* Zn2CdP2 in #111: GGA-PBEsol energy of formation 0.09 eV/atom
* NiCo2Fe2 in #160: r²SCAN energy of formation 0.02 eV/atom
* NbHfGe2O8 in #82: AM05 (remark: doubtful: it includes the strain energy of another functional's geometry) energy of formation -2.30 eV/atom
* cadmium chloride in #115: r²SCAN+rVV10 energy of formation -1.28 eV/atom; vs measured: CdCl2 (R-3m): formation enthalpy = -391 kJ/mol (298 K, thermochemical tables)
* Ni2CoGe6 in #71: vdW-DF-cx (remark: doubtful: it includes the strain energy of another functional's geometry) energy of formation -0.14 eV/atom
* ZrW3Se4Te4 in #156: PW91 (remark: doubtful: it includes the strain energy of another functional's geometry) energy of formation -0.43 eV/atom
* pyrite-type palladium disulfide in #205: PBE+D3(BJ) energy of formation -0.36 eV/atom; vs measured: PdS2 (Pbca): formation enthalpy = -81 kJ/mol (298 K, thermochemical tables)
* Bi4N3F3 in #12: GGA-PBE energy of formation -0.65 eV/atom